Calculated properties

Compound & Symmetry & Functional & Volume [A^3/atom] & lab value \\
\hline
HfRuSi & Pnma & LDA & 15.2 & - \\
NiBaAs & P6̄m2 & rSCAN & 24.0 & - \\
GaAgSe₂ & P4̄m2 & HSE & 25.0 & GaAgSe2 (I-42d): volume 24.42 Å³/atom (diffraction) \\
Mg₃Se₂Te & Imm2 & GGA-PBEsol & 28.4 & - \\